OFR2 run on tetragonal PtRh2S4 (space group #141) finished: DOS within ~0.4 eV of E_F = 0.547 states/eV per atom
SOGGA11 run on orthorhombic Cu4CrFeSi2Se8 (space group #38) finished: magnetic moment = 0.49 μB/atom
HSE06 run on 2H-tungsten ditelluride, Ti-on-W substitution, Ti doping level: 5.56% (remark: doubtful) finished: total spin moment m_s of the cell = 2 Bohr magnetons
rev-vdW-DF2+U+SOC run on tetragonal GdFe2B2(101) surface (space group #139), slab thickness = 13.4 Å finished: workfunction = 4.77 eV
HSE03 run on Sn3PO4F3 (space group R3) finished: calculated largest E_g near the Fermi energy = 4.701 eV, calculated HOMO-LUMO energy gap ΔE_HL = 4.701 eV; vs experiment: band gap = 4.31 eV (powder, 295 K, diffuse reflectance)
SevenNet-l3i5 (machine-learned potential) run on monoclinic Lu2TaNbO8 (space group #5) finished: K_0 = 153 GPa
PBEsol run on monoclinic NaAgV2O4F4 (space group #13) finished: calculated largest E_g near the Fermi energy = 1.672 eV, calculated HOMO-LUMO energy gap ΔE_HL = 1.672 eV
PBEsol run on tetragonal TaNb2Mo3 (space group #123) finished: lowest zone-centre optic mode frequency (negative when imaginary) = 77.04 cm-1
PBEsol+D3 run on trigonal RbKZn2P2 (space group #164) finished: reciprocal of the direction-averaged inverse hole effective mass = 0.177 m₀
BEEF-vdW run on orthorhombic ordered RuCl2.5I0.5 (space group #38), neutral Cl vacancy defect (site 2 of 3), vs. pure elements, 32 atoms/cell (remark: doubtful: it includes the strain energy of another functional's geometry) finished: defect formation enthalpy ΔH_f = 2.31 eV
r2SCAN run on Rb2MgFeH6 (space group P-3m1) finished: volume per atom = 14.9 A^3/atom
PBEsol run on trigonal U3Ru2NiAl3 (space group #157), neutral Ru on the U site, supercell size: 27 atoms finished: DOS within ~0.4 eV of E_F = 1.430 states/eV per atom, spin polarization ratio near the Fermi energy = 30.54 %, total spin moment m_s of the cell = 9.447 Bohr magnetons, largest on-site spin moment = 1.743 Bohr magnetons
MACE-MPA-0 (machine-learned potential) run on Al8C2S5O3 (space group P1) finished: volume per atom = 16.4 A^3/atom
PBEsol run on rhombohedral HfZr3NbN5 (space group #160), neutral B interstitial, vs. pure elements, 30 atoms/cell finished: defect formation enthalpy ΔH_f = 3.99 eV
r2SCAN run on In5Ga2PSb6 (space group Cm), neutral Ga vacancy (site 1 of 2), 42-atom cell finished: mean outward relaxation of the nearest neighbours around the defect = -0.211 angstrom, displacement d_max of the most displaced host atom = 0.402 angstrom
PBEsol run on tetragonal MnPt2Al (space group #123) (remark: not the ground state) finished: DOS within ~0.2 eV of E_F = 0.374 states/eV per atom, mean Fermi velocity ⟨v_F⟩ = 5.264 10⁵ m/s, spin polarization ratio near the Fermi energy = -20.39 %, G_H = 82.27 GPa, modulus of elasticity (Hill average) = 216.4 GPa, elastic stiffness constant C11 = 316.1 GPa
r2SCAN run on trigonal potassium hexafluororhodate(IV) (space group #164) finished: volume per atom = 14.4 A^3/atom
GAM run on HfZrMoZn (space group P4mm) finished: DOS within ~0.4 eV of E_F = 0.898 states/eV per atom
HSE06 run on tetragonal ScAgCr2O8 (space group #119) finished: calculated largest E_g near the Fermi energy = 1.765 eV, calculated HOMO-LUMO energy gap ΔE_HL = 1.765 eV
LDA run on monoclinic SnSb3Te6 (space group #8), ultrathin sheet, 1 layer thick finished: DOS within ~0.2 eV of E_F = 0.391 states/eV per atom
PBEsol run on Sc2BiSbO8 (space group Cmmm), (010) surface, 10.4 Å film finished: ionisation energy = 7.26 eV
HSE12s run on rhombohedral LaNiCuGa (space group #160) finished: calculated band gap E_g = 0.00 eV
r²SCAN+D3(BJ)-ATM run on trigonal Hf3S5Te (space group #157), neutral S vacancy defect (site 1 of 2), vs. pure elements, 27 atoms/cell finished: defect formation enthalpy ΔH_f = 4.49 eV
HSE06 run on monoclinic RuCu5(100) surface (space group #12), slab thickness = 11.5 Å finished: workfunction = 4.66 eV